DFT-PBEsol gives ScF3 (scandium fluoride) (P-3m1) (remark: doubtful) a V/N of 12 A^3/atom. In the lab, ScF3 (Pm-3m) shows a volume of 16.15 Å³/atom (300 K, diffraction).
DFT-PBE predicts that AlB2N3 (Cmc21) (+0.8% biaxial strain parallel to (010)) has a V/N of 7 A^3/atom.
PET-OMat-S (machine-learned potential) gives W3Ge2Si4 (Cm) (+1.5% biaxial strain in the (001) plane) a V/N of 15 A^3/atom.
DFT-PBEsol predicts that ScBN2 (Pna21) has a V/N of 9 A^3/atom.
DFT-PBEsol gives SrCaZrRuO6 (Pmmm) a V/N of 13 A^3/atom.
DFT-PBEsol predicts that Co2Pt2SiGe (P3m1) has a V/N of 13 A^3/atom.
DFT-PBE gives ordered In0.5Ga0.5N (R-3m) a V/N of 11 A^3/atom.
PBE+D3(BJ) predicts that BiSb3Se6 (Cm) has a V/N of 27 A^3/atom.
GFN1-xTB (tight binding) gives MoSSe (P-6m2) (remark: doubtful: it relaxed to a cell whose proportions differ from the given one's by over 8%) a V/N of 19 A^3/atom.
AM05 predicts that In5GaAs6 (Cm) (+1.2% biaxial strain in the (001) plane) has a V/N of 28 A^3/atom.
PET-OMat-S (machine-learned potential) gives Ni4GeSi3 (Pm) a V/N of 12 A^3/atom.
GFN1-xTB (tight binding) gives SnSi5Ge6 (P3m1) a V/N of 24 A^3/atom.
DFT-PBEsol predicts that Pb3MgSnS5 (I4mm) (+1% biaxial strain parallel to (100)) has a V/N of 24 A^3/atom.
PET-OMat-S (machine-learned potential) predicts that Fe3CoNi2 (C2/m) (uniaxially strained by +2% along [001]) has a V/N of 11 A^3/atom.
SevenNet-l3i5 (machine-learned potential) predicts that Ba2ZrTiSe6 (Pmm2) has a V/N of 28 A^3/atom.
PET-OMat-S (machine-learned potential) predicts that Cd3SnS2Te2 (P4/mmm) has a V/N of 26 A^3/atom.
DFT-PBEsol predicts that HfTa3O8 (Pmmm) (uniaxially strained by -3% along [010]) has a V/N of 12 A^3/atom.
PET-MAD-S 1.6 (machine-learned potential) predicts that 27R-silicon carbide has a V/N of 10 A^3/atom. As measured, it has a volume of 10.34 Å³/atom (27-layer polytype, diffraction).
MACE-MPA-0 (machine-learned potential) gives Li2BiNbO6 (R3) (-1.5% biaxial strain parallel to (0001)) a V/N of 11 A^3/atom.
DFT-PBE predicts that Fe3C2 (I4/mmm) (+0.5% biaxial strain parallel to (001)) has a V/N of 9 A^3/atom.
PET-OMAD-S+D3(BJ) (machine-learned potential) predicts that Hf3Si3N8 (Imm2) has a V/N of 11 A^3/atom.
DFT-PBEsol gives GeSi2O6 (C222) a V/N of 15 A^3/atom.
AM05 gives wurtzite gallium arsenide a V/N of 23 A^3/atom. As measured, GaAs (F-43m) has a volume of 22.59 Å³/atom (diffraction).
DFT-PBE predicts that YScInN3 (I4mm) has a V/N of 13 A^3/atom.
DFT-PBE gives IrWO5 (Amm2) (+1.6% biaxial strain parallel to (001)) a V/N of 14 A^3/atom.
DFT-PBEsol predicts that spinel cadmium chromium selenide has a V/N of 22 A^3/atom. Experimentally, CdCr2Se4 (Fd-3m) has a volume of 22.07 Å³/atom (diffraction).
PBE+D3(BJ) predicts that TaSnSe4 (P-6m2) has a V/N of 23 A^3/atom.
SevenNet-0 (machine-learned potential) predicts that FeSi-type RuSi (P213) has a V/N of 13 A^3/atom.
DFT (LDA) predicts that rutile ZnF2 (P42/mnm) (+1.5% uniaxial strain along [001]) has a V/N of 11 A^3/atom. Experimentally, unstrained ZnF2 (P42/mnm) has a volume of 11.55 Å³/atom (diffraction).
WC predicts that Ba2ZrSnO6 (P4/mmm) (+1.5% biaxial strain in the (100) plane) has a V/N of 15 A^3/atom.
MACE-MPA-0 (machine-learned potential) predicts that Ni2Ge (P63/mmc) (at 4.5 GPa) has a V/N of 12 A^3/atom.
DFT-PBEsol gives NbCo2Pt (P4/mmm) a V/N of 13 A^3/atom.